Computed values

formula  symmetry  case  theory  computed bandgap energy [eV]  experiment
CuInO2  P4mm  at 3 GPa  PBE  0.00  -
palmierite-type Ba3Nb2O8  R-3m  ε_[1-100] = +4.5%, uniaxial  PBE  4.46  -
NbRuCoAg  Pmmm  -  PBEsol  0.00  -
PbB2GeO6  R-3  -  HSE06@PBE  5.21  -
Ag2IBr  P4/mmm  -  HSE06@PBE  1.60  -
InS  P63/mmc  started as NiAs type  PBE+D3(BJ)  0.00  InS (orthorhombic, Pnnm): band gap 1.9 eV
cubic antiperovskite Ca3GeO  Pm-3m  -  HSE06  0.55  Ca3GeO (Imma): band gap 0.8 eV (powder, diffuse reflectance)
Ba2FeNbO6  P4/mmm  -0.8% biaxial strain in the (110) plane  PBE  0.00  -
AgBF4  Cmcm  -  PBE  3.15  -
PdTe2  P-3m1  -1% biaxial strain in the (0001) plane  PBEsol  0.00  unstrained PdTe2 (C6, P-3m1): band gap 0 eV (a metal, no gap)
IrPtNi2Si4  Pm  biaxial ε∥ = +1%, (100) plane  PBE  0.00  -
ScSi2NbO8  I-4m2  -  HSE06  4.41  -